First-principles data

We ran DFT (PBE) on an isolated sheet of SnSe and found that its ionization potential (IP) is 4.4 eV.
We ran DFT (PBEsol) on CoAgAl in I4mm and found that its elastic Debye temperature θ<sub>D</sub> is 397.4 K.
We ran DFT (PBEsol) on SrPt2As2 in P4/nmm (-1.5% biaxial strain in the (001) plane) and found that its average volume per atom is 19 Å³/atom.
When ZrSb<sub>2</sub> in Fddd is calculated with MACE-MPA-0 (machine-learned potential), the average volume per atom is 23 Å³/atom. In experiments on ZrSb2 (Pnnm), the volume is 24.13 Å³/atom (diffraction).